{"compound": "kagome FeGe", "system": "-1.2% uniaxial strain parallel to [1-100]", "method": "HSE06", "average volume per atom [Å³ per atom]": 15, "measured": "unstrained FeGe (P213): volume 12.89 Å³/atom (diffraction)"}
{"compound": "orthorhombic WTi2Si6", "space_group": "C222", "method": "mBEEF", "average volume per atom [Å³ per atom]": 13}
{"compound": "AlAsSiO", "space_group": "P4/nmm", "method": "HSE06", "theoretical band gap [eV]": 0.0}
{"compound": "Sr2ZnIn3", "space_group": "Cm", "method": "MACE-MPA-0 (machine-learned potential)", "Voigt–Reuss–Hill shear modulus [GPa]": 20.95, "Young's modulus (Voigt–Reuss–Hill average) [GPa]": 51.76, "Poisson's ratio (Hill)": 0.235, "polycrystalline longitudinal sound velocity [km/s]": 3.269, "transverse elastic wave velocity in the polycrystal [km/s]": 1.924, "θ_D^el [K]": 207.6}